Simulation summary

We ran r2SCAN meta-GGA on cubic Ti2C (-1.5% equibiaxial strain in (001)) and found that its electronic density of states near the Fermi level (within about 0.4 eV) is 0.510 states/eV per atom, its E_strained − E_unstrained is 3.571 meV atom⁻¹ and its average in-plane stress (tensile positive) is -2.779 GPa.
When CrTiCN (Cm) (+1.2% equibiaxial strain in (001)) is calculated with DFT-LDA, the electronic density of states near the Fermi level (within about 0.4 eV) is 0.447 states/eV per atom and the highest spin magnetic moment among all atomic sites is 1.659 μ_B.
We ran DFT (PBEsol) on the V-Al compound V2Al5 (P4/mbm) and found that its electronic density of states near the Fermi level (within about 0.4 eV) is 0.599 states/eV per atom.
We ran DFT-LDA on cubic NiCr2O4 (-2.25% uniaxial deformation along [001], cell otherwise fixed) and found that its electronic density of states near the Fermi level (within about 0.4 eV) is 0.606 states/eV per atom, its DOS spin polarization near EF is 81.77 % and its highest spin magnetic moment among all atomic sites is 2.506 μ_B. Experimentally, unstrained NiCr2O4 (Fddd) has an ordered moment of 1.83 μB (for Ni, 2 K, neutron powder diffraction).
We ran RPBE on Co4Ge7Si (C2) (+0.75% uniaxial strain along [100]) and found that its electronic density of states near the Fermi level (within about 0.4 eV) is 0.419 states/eV per atom.
When Ti2NbAlC2 (titanium niobium aluminum carbide) (P3m1) is calculated with DFT (PBE), the electronic density of states near the Fermi level (within about 0.4 eV) is 0.335 states/eV per atom.
When TaWMo2Si8 (tantalum tungsten molybdenum silicide) (Pmmm) (+1.5% equibiaxial strain in (100)) is calculated with PBEsol+SOC, the electronic density of states near the Fermi level (within about 0.4 eV) is 0.221 states/eV per atom.
We ran r2SCAN meta-GGA on VTaGe4 (Pmc21) (+2% uniaxial strain along [001], other dimensions held) and found that its electronic density of states near the Fermi level (within about 0.4 eV) is 0.541 states/eV per atom, its E_strained − E_unstrained is 4.572 meV atom⁻¹ and its applied uniaxial stress (σ > 0 for tension) is 4.842 GPa.